Calculated properties

Experimentally, TiRu (Pm-3m) at ambient pressure has a volume of 14.42 Å³/atom (diffraction). We ran PET-OMat-S (machine-learned potential) on B2 TiRu (at 7.5 GPa) and found that its V/N is 14.1 Å^3/atom.

We ran GGA-PBEsol on ordered Mg₀.₅Zn₀.₅Se [P4/mmm, #123] and found that its V/N is 19.8 Å^3/atom.

When FeNiB₂ [Pmc2₁, #26] (-0.75% [100] uniaxial strain) is calculated with SevenNet-l3i5 (machine-learned potential), the V/N is 8.1 Å^3/atom.

When ordered Ba₃Si₀.₅Ge₀.₅O₅ [I-42m, #121] (+1% biaxial strain parallel to (110)) is calculated with rigid-ion Morse (force field), the V/N is 17.5 Å^3/atom.

When ordered Ga₁.₅Al₀.₅BN₃ [Cm, #8] is calculated with rev-vdW-DF2, the V/N is 11.6 Å^3/atom.

We ran r²SCAN on MgCu2-type SrAl₂ and found that its V/N is 23.5 Å^3/atom.

As measured, GaN (P63mc) has a volume of 11.52 Å³/atom (diffraction). When GaN [P6₃/mmc, #194] is calculated with rVV10, the V/N is 16.0 Å^3/atom.

When Mg₄Ag₃Au [Im-3m, #229] (-1.5% biaxial strain parallel to (001)) is calculated with EAM (force field), the V/N is 19.6 Å^3/atom.

We ran r²SCAN on CrGeO₃ [R-3, #148] and found that its V/N is 12.7 Å^3/atom.

We ran GGA-PBEsol on ordered PbS₀.₅Se₀.₅ [P4/nmm, #129] (+1.5% biaxial strain parallel to (001)) and found that its V/N is 27.9 Å^3/atom.

When Ge (Fd-3m) is measured, the volume is 22.63 Å³/atom (298 K, diffraction). We ran GFN1-xTB (tight binding) on diamond-cubic Ge [Fd-3m] and found that its V/N is 24.4 Å^3/atom.

We ran SevenNet-0 (machine-learned potential) on CaSrSn2O6 [P4/mmm] and found that its V/N is 13.7 Å^3/atom.